First-principles data

Formula  Symmetry  System  Theory  Remark  Result  observed
In$_2$Ga$_3$Sb$_5$  I$\bar{4}$m2, No. 119  (001) biaxial strain, ε = +2.4%  vdW-DF-cx  -  atomic volume 32.7 Å3/atom  -
zirconium titanate (ZrTiO$_4$)  P2/c, No. 13  -  DFT-HSE06  -  calculated direct gap E$_g$,dir 4.410 eV  ZrTiO4 (alloy, Pbcn): band gap 3.65 eV (diffuse reflectance at room temperature)
Ba3HfTi2O9  P4mm  -  DFT-r2SCAN  -  atomic volume 13.4 Å3/atom  -
Al$_4$AsN$_3$  Cm, No. 8  -  optB88-vdW  -  electronic density of states near the Fermi level (within about 0.2 eV) 0.054 states/eV per atom  -
Zr$_3$Ta$_3$C$_4$  P3m1, No. 156  -  DFT-PBE  doubtful: it includes the strain energy of another functional's geometry  formation energy from the elements -0.55 eV/atom  -
AuCu5Br6  P3m1  -  SevenNet-0 (machine-learned potential)  -  minimum optical phonon frequency ω$_{min}$ at the Γ point (imaginary modes negative) -60.32 cm^-1  -
In$_2$SeS  -  two-dimensional structure  DFT-PBEsol  without LO-TO splitting  top zone-centre optical mode 287 cm^-1  -
Zn$_4$S$_3$Se  Pm, No. 6  uniaxial strain ∥ [001]: +0.75%  HSE06@PBE  -  calculated direct gap E$_g$,dir 2.879 eV  -
zirconium mononitride (ZrN)  Fm$\bar{3}$m, No. 225  lattice fixed to that of TiN  DFT-PBE  -  bulk modulus B$_0$ 617 GPa  unstrained ZrN (cubic rocksalt, Fm-3m): bulk modulus 249 GPa
Ti$_7$NbC$_4$  R3m, No. 160  -  DFT-r2SCAN  -  electronic density of states near the Fermi level (within about 0.4 eV) 0.526 states/eV per atom  -
trinickel tellurate (Ni$_3$TeO$_6$)  R3, No. 146  -  MACE-MPA-0 (machine-learned potential)  -  atomic volume 10.7 Å3/atom  volume 10.34 Å³/atom (diffraction)
fluorite TiO2  Fm-3m  -  vdW-DF-cx  -  bulk modulus B$_0$ 264 GPa  TiO2 (rutile, P42/mnm): bulk modulus 217.1 GPa (isotropic polycrystalline average)